Simulation summary

At the r2SCAN+D3(BJ) level, WMoP2I2 (Pmc21, No. 26) (at 4 GPa) shows a density of states N(E) averaged over approximately EF ± 0.4 eV of 0.535 states/eV per atom.
According to MACE-MPA-0 (machine-learned potential), HfTi2IrSi4 (Pm, No. 6) (biaxially strained by +1.5% in the (001) plane) has a volume of 15.1 Å³ per atom.
At the WC level, rock-salt PbTe (Fm-3m) shows a calculated energy gap of 0.64 eV. Experimentally, PbTe (Fm-3m) has a band gap of 0.19 eV (rock salt, 4 K, earlier experiment).
At the revPBE+D3(BJ) level, NaP2BiSe6 (P21, No. 4) (biaxially strained by +0.5% in the (001) plane) shows a calculated direct band gap of 1.850 eV.
At the MACE-MPA-0 (machine-learned potential) level, Ta2MoN3 (P-62m, No. 189) shows an elastic tensor component C11 of 267.6 GPa, an elastic tensor component C12 of 391.9 GPa, an elastic tensor component C13 of 220.3 GPa, an elastic tensor component C33 of 410.6 GPa and an elastic tensor component C44 of 76.06 GPa.
According to DFT-LDA, Sr3Mo2O9 (R-3c) has a density of 5.701 g/cm^3, a mean nearest-neighbour distance of 2.029 Å, a lattice parameter a of 9.570 Å, a unit cell dimension c of 13.19 Å and an average Mo-site bond length (3 nearest neighbors) of 1.791 Å.
According to DFT (PBE), Ga4Al2P3Sb3 (P-4m2, No. 115) (ε_[110] = +2.4%, uniaxial) has an average transverse strain of -0.696 %.
According to DFT (PBEsol), InBNSb (R3m) has a formation energy from the elements of 0.08 eV atom⁻¹.
At the DFT (PBEsol) level, ordered Mg0.5Cd0.5Te (I-42d, No. 122) shows a ΔE (vs. R3m phase) of 0.65 meV per atom.
According to PET-OMat-S (machine-learned potential), Y3Sc3AlN7 (R3m, No. 160) (remark: without LO-TO splitting) has an ω_max(Γ) of 615 cm-1.
At the PBE0@PBE level, calcite CaCO3 (R-3c) shows a calculated direct band gap of 8.154 eV.
According to PET-OMat-S (machine-learned potential), AlBP2 (P3m1, No. 156) (biaxially strained by +1% in the (0001) plane) has a volume of 16.4 Å³ per atom.
According to DFT (r2SCAN), Sn2GeSiTe8 (Pmmm, No. 47) has a density of 5.751 g/cm^3, a mean nearest-neighbour distance of 2.813 Å, a lattice parameter a of 4.235 Å, a length of lattice vector b of 9.608 Å, a unit cell dimension c of 9.643 Å and a mean radius of the first coordination shell around the tellurium site of 2.919 Å.
At the DFT (r2SCAN) level, Sn2Si3C4Ge (Cm) (remark: doubtful: the k-mesh, or the interpolation on it, may be too coarse) shows a shortest Ge–neighbor distance in the first coordination shell of 2.257 Å and a largest Ge–ligand distance in the first coordination shell of 2.364 Å.
At the rigid-ion Morse (force field) level, MgZn2O3 (C2/m) (+1.6% uniaxial strain along [100]) shows a volume of 9.3 Å³ per atom.
At the DFT (PBEsol) level, BiScO3 (R3c, No. 161) (at 5 GPa) shows a calculated energy gap of 3.04 eV.